Q: What does r²SCAN give for löllingite-type RuAs2?
A: The volume is 17 Å³/atom.
When RuAs2 (Pnnm) is measured, the volume is 16.61 Å³/atom (diffraction).

Q: What does r²SCAN give for ThRhSi3 [#107]?
A: The density is 7.93 g/cm³, the energy above competing phases is -15 meV/atom, the cohesive energy is 5.91 eV/atom and the states at Fermi level is 0.31 per eV per atom.

Task: estimate the a fit to the RPA's screening (on r2SCAN's bands) result for wurtzite CdTe [P63mc].
Answer: inverse range of the screening 1.13 Å⁻¹

Task: estimate the GGA-PBEsol result for Y2HfN3 [Immm].
Answer: coherence length without defects 2987 nm, product of λ and the phonons' mean square energy 704 meV², London penetration depth without defects 43 nm and logarithmic mean energy of the phonons that couple 34.5 meV